First-principles data

[GGA-PBE] AsPO5 in Cc: electron effective mass = 0.74 electron masses
[r²SCAN] Li3Pd in I4/mmm: volume = 14.5 Å³ per atom; vs observed: Li3Pd (Fm-3m): volume = 14.80 Å³/atom (diffraction)
[PET-OMat-S (machine-learned potential)] HfWN2 in P-3m1: bulk modulus = 309 GPa
[r²SCAN] Sr2NbTiO6 in P4/mmm, at 8 GPa: density of states within about 0.2 eV of the Fermi level = 0.184 states/eV per atom
[HSEsol] Sc3InN4 in C2/m, monoclinic, P = 6 GPa: calculated smallest direct gap = 2.377 eV
[EAM (force field)] NiCu6Al in R-3m, rhombohedral: volume = 12.8 Å³ per atom
[GGA-PBE] BaNCTeCl in P2_1/m, monoclinic, ε_biax = +2.4% in the (100) plane: longest distance from C to its first shell of neighbours = 1.184 Å, strain normal to the (100) plane = -1.518 %
[GGA-PBE] Ge2Sc2Te5 in P-3m1: calculated band gap = 0.64 eV
[HSE] CaBrCl in P2/m, monoclinic, ε_biax = -2.4% in the (001) plane: calculated band gap = 6.18 eV
[WC] NbMo3 in Cmmm (remark: without LO-TO splitting): highest zone-center phonon = 263 cm⁻¹
[WC] CuZnS2 in P3m1, +2% biaxial strain in the (0001) plane: density of states within about 0.2 eV of the Fermi level = 0.483 states/eV per atom, mean Fermi velocity = 3.849 10⁵ m/s
[SevenNet-0+D3(BJ) (machine-learned potential)] rock-salt GaN in Fm-3m, cubic: volume = 9.6 Å³ per atom; vs observed: GaN (P63mc): volume = 11.52 Å³/atom (diffraction)
[PBE+U] CaFe2Nb2O9 in Cmc2_1, orthorhombic: largest spin moment on one atom = 4.220 μB
[r²SCAN] B11 TiAg in P4/nmm: volume = 16.9 Å³ per atom; vs observed: TiAg (P4/mmm): volume = 17.17 Å³/atom (diffraction)
[HSE06@PBE] BaFI in P4/nmm, tetragonal, at the lattice parameters of BaFBr: calculated smallest direct gap = 4.370 eV
[rVV10] Cd2SSe in Pmn2_1, orthorhombic, at the lattice parameters of Sn2SSe: calculated band gap = 0.00 eV